CaCuAu4Zn2 (space group R-3m, rhombohedral) | r2SCAN meta-GGA | cell volume per atom: 18.1 Å3/atom
TaWTeSe3 (space group Pm, monoclinic) | r2SCAN+rVV10 | DOS effective mass m*_DOS (holes): 5.5 m_0 | effective density of states in the valence band at 300 K: 3.2e+20 per cm³ | E(VB) − E(VB−1) in the spin channel of the valence-band maximum: 0.16 eV
CrRhTaO6 (space group P4_2nm, tetragonal) | r2SCAN+U | principal component of the electric field gradient at the tantalum site: 9.80 ×10²¹ V/m² | quadrupole asymmetry parameter for tantalum: 0.95 | Ta quadrupolar coupling constant CQ (absolute value): 751 MHz | highest pure quadrupole resonance frequency of tantalum: 145 MHz
RhIr (space group C2/m, monoclinic) | r2SCAN meta-GGA | ρ × λ (worst axis): 6.60 ×10⁻¹⁶ Ω m²
LaY3Pt8 (space group P3m1) | r2SCAN meta-GGA | ρ × λ (worst axis): 35.1 ×10⁻¹⁶ Ω m²
La2Au4InGe3 (space group P-4m2) | r2SCAN meta-GGA | G-modulus: 33.1 GPa | E: 89.1 GPa | transverse contraction ratio: 0.34 | mass per unit volume: 10.7 g/cm³ | bulk modulus −V(∂P/∂V): 94.4 GPa | universal anisotropy index A^U: 0.45
La6C2O3N (space group C2/m) | r2SCAN meta-GGA | K0: 118 GPa
MgPdZn4 (space group F-43m) | r2SCAN meta-GGA | R at λ = 450 nm: 63 % | R at λ = 550 nm: 61 % | R at λ = 633 nm: 58 % | R at λ = 650 nm: 57 %
RhIrAl2 (space group P4/mmm, tetragonal) | r2SCAN meta-GGA | bare Drude plasma energy: 4.69 eV | lowest plasmon excitation energy: 20.17 eV | total solar absorptance of an opaque surface: 48 % | luminous transmittance T_lum for a 10 nm thin film: 33 % | hyperbolic bandwidth: 0.00 eV | average imaginary part of the interband relative permittivity (800–2500 nm): 23
(NH3OH)Cl (space group P2_1/c, monoclinic) | r2SCAN+rVV10 | cell volume per atom: 9.4 Å3/atom [experiment: volume 9.60 Å³/atom (100 K, diffraction)]
MnCoRhGe (space group F-43m, cubic) | r2SCAN+SOC | net spin magnetization: 1.15 T [experiment: saturation moment per atom 1.225 μB (LiMgPdSn-type (Y-type) cubic Heusler, 5 K, vibrating sample magnetometry up to 50 kOe)]
Ni6IrZn2 (space group C2/m, monoclinic) | r2SCAN meta-GGA | Ni 3d PDOS at EF (states/eV/Ni atom): 1.02 | Ir 5d PDOS at EF (states/eV/Ir atom): 1.03 | Zn 3d PDOS at EF (states/eV/Zn atom): 0.012
C22H16Ag4N14O12 (space group P-1) | r2SCAN+rVV10 | calculated minimum vertical gap between the valence and conduction bands: 2.65 eV
NiPtGe2 (space group Pmn21) | r2SCAN meta-GGA | nearest-neighbour bond length d(Pt–Ge): 2.41 angstrom | nearest-neighbour bond length d(Ni–Ge): 2.44 angstrom
SrCeO2I (space group Cmcm, orthorhombic) | r2SCAN+U | calculated Eg: 1.09 eV
Ce4C2IBr4 (space group C2/m, monoclinic) | r2SCAN+rVV10 | free-carrier plasma frequency: 1.36 eV | Fermi-surface rms average of vF: 3.72 ×10⁵ m/s | ρ·λ: 99.6 ×10⁻¹⁶ Ω m² | lowest free-carrier plasma energy: 0.15 eV | maximum plasma frequency: 2.34 eV | ρ × λ (best axis): 33.9 ×10⁻¹⁶ Ω m²
BiGa2RuO8 (space group Cmmm, orthorhombic) | r2SCAN meta-GGA | number of electrons in occupied 6s states per Bi atom: 1.1 | centre of gravity of the occupied Bi 6s states with respect to the top of the valence band: -9.28 eV | number of electrons in occupied 6p states per Bi atom: 1.1 | centre of gravity of the occupied Bi 6p states with respect to the top of the valence band: -4.93 eV | number of electrons in occupied 4s states per Ga atom: 0.5 | centre of gravity of the occupied Ga 4s states with respect to the top of the valence band: -6.62 eV
Sr6Ca2CoFe7O24 (space group Cmm2, orthorhombic) | r2SCAN+U | magnetic polarization J: 0.80 T | spin polarization at the Fermi level: 98 %
Ti3V2B6 (space group Cmmm, orthorhombic) | r2SCAN meta-GGA | DOS at EF: 0.40 per eV per atom
WFeRh2 (space group I4/mmm, tetragonal) | r2SCAN meta-GGA | formation enthalpy: -0.17 eV atom⁻¹
Ta2Ir2SnSi (space group Pm, monoclinic) | r2SCAN meta-GGA | cell volume per atom: 18.5 Å3/atom
Ca4IrPt (space group C2/c, monoclinic), 193Ir Mössbauer spectroscopy | r2SCAN meta-GGA | Ir Mössbauer isomer shift with respect to iridium metal: 1.69 mm/s
La4BiTe2S (space group P2/m, monoclinic) | r2SCAN+rVV10 (remark: metallic, and in good metals electrons carry most of the heat) | Pugh's ductility index (B/G): 1.92 | longitudinal wave velocity: 3.96 km s⁻¹ | shear sound velocity: 2.20 km s⁻¹ | average elastic wave velocity vm: 2.45 km s⁻¹ | Debye temperature θD: 229 K | κ_min: 0.46 W/(m K)
Tm2S3 (space group P21/m) | r2SCAN meta-GGA | formation enthalpy: -2.39 eV atom⁻¹